DFT results

At the r2SCAN+D3(BJ) level, neutral Va_H in AcH2 (actinium dihydride) [Fm-3m] (periodic cell with 48 atoms) shows a N(E) within ~0.4 eV of E_F of 0.303 states/eV per atom.

At the HSE06 level, the (110) CsCl-type rubidium iodide surface [Pm-3m] (15.4-Å-thick slab) shows a calculated minimum direct band gap of 4.202 eV. Measurements on bulk RbI (rocksalt, Fm-3m) find a band gap of 6.1 eV.

At the LDA level, a neutral Se vacancy in Mo2S2SeTe [P3m1] (24-atom cell) shows a total spin moment m_s of the cell of 0.004 μ_B and a highest spin magnetic moment among all atomic sites of 0.001 μ_B.

At the PBE level, the (100) NiCoHfSi2 surface [I-4m2] (3.7-Å-thick slab) shows a work function Φ of 4.41 eV.

At the RPBE level, the (110) L10 CuAu surface (10.0-Å-thick slab) (remark: doubtful) shows a N(E) within ~0.2 eV of E_F of 0.300 states/eV per atom.

According to SevenNet-l3i5+D3(BJ) (machine-learned potential), a neutral O interstitial in InGaMgO4 [R3m] (28-atom cell, from the pure elements) has a formation enthalpy of 1.82 eV.

According to PBEsol, the (11-20) face of MoAs (molybdenum monoarsenide) [P6_3/mmc] (6.6-Å-thick slab) has a N(E) within ~0.2 eV of E_F of 0.813 states/eV per atom.

At the HSE06@PBE level, Ge4Si [C2/m] shows a calculated minimum direct band gap of 1.464 eV. Experiment gives Si0.2Ge0.8 (hexagonal (lonsdaleite, 2H) random alloy, P63/mmc) a band gap of 0.57 eV (nanostructure, 4 K, photoluminescence).

At the r2SCAN level, neutral Al_B (4-fold site) in InB5Al2N8 [I-4m2] (32-atom simulation cell, with respect to the elemental phases) shows a formation enthalpy of -1.57 eV.

At the r2SCAN level, Cr4NiZnSe8 [F-43m] (remark: doubtful: it includes the strain energy of another functional's geometry) shows a heat of formation of -0.76 eV/atom.

At the PBE level, ordered Sn0.5Si0.5C [R3m] shows a calculated minimum direct band gap of 2.123 eV.

At the LDA level, the (11-20) surface of MnCoGe [P63/mmc] (4.0 Å film) shows a N(E) within ~0.2 eV of E_F of 0.877 states/eV per atom, a DOS spin polarization near E_F of -16.17 % and a highest spin magnetic moment among all atomic sites of 3.197 μ_B.

At the PBE+D3(BJ) level, ordered HfS0.5Se0.5Te [Cm] shows a unit-cell edge length a of 14.22 Å, a unit-cell edge length b of 3.744 Å and a unit cell dimension c of 6.528 Å.

At the PBE level, the (10-10) NiAs-type nickel bismuthide surface [P6_3/mmc] (7.1-Å-thick slab) shows a work function Φ of 4.24 eV.

According to PBEsol, In_Si in epsilon-cobalt monosilicide (site fraction 1/16) (remark: doubtful: it includes the strain energy of another functional's geometry) has a substitution energy E_sub of 2.69 eV.

According to PBEsol, neutral Va_N (next to 3 Al and 1 In) in ordered In0.5Al0.5N [P3m1] (periodic cell with 36 atoms) has an average outward displacement of the defect's nearest neighbors of 0.088 Å and a largest displacement magnitude among host-lattice atoms of 0.327 Å.

According to PET-OMat-S (machine-learned potential), Pt_Co in Co2Hf [Fd-3m] (site fraction 1/16) has a substitution energy E_sub of -0.84 eV.

At the optB88-vdW level, a slab cut parallel to the (0001) plane of Ni2Co (~12 Å slab cut parallel to {111} of the cubic parent structure, with Cu occupying the outermost Ni sites) shows a N(E) within ~0.2 eV of E_F of 1.044 states/eV per atom, a DOS spin polarization near E_F of -66.29 % and a highest spin magnetic moment among all atomic sites of 1.554 μ_B.

At the MACE-MPA-0+D3(BJ) (machine-learned potential) level, ZrO2 (zirconium(IV) oxide) [P4_2/nmc] shows a volume per atom of 11.5 Å³/atom. Measurements on it find a volume of 11.16 Å³/atom (diffraction).

At the r2SCAN level, Sn substituting for Al in Cs2AgAlCl6 [Fm-3m] (1 in 4) shows a substitution energy E_sub of 2.67 eV.

According to PBE, the (11-20) Ti4C3N surface [R-3m] (6.1-Å-thick slab) has a calculated energy band gap of 0.00 eV.

According to r2SCAN, the (11-20) surface of Al2O3 [R3m] (4.5 Å film) has a mean NN distance of 1.762 Å, an extent of the slab's atomic coordinates along the surface normal of 4.155 Å and a separation of the closest pair of atoms of 1.708 Å.

According to PBEsol, the (110) ordered Mg0.5Cd0.5Ag surface [Fm-3m] (7.0-Å-thick slab) has a work function Φ of 4.31 eV.

According to r2SCAN, neutral Va_O (site 1 of 6) in ordered Hf0.75Zr0.25O2 [Pmm2] (periodic cell with 24 atoms) has a largest displacement magnitude among host-lattice atoms of 0.105 Å.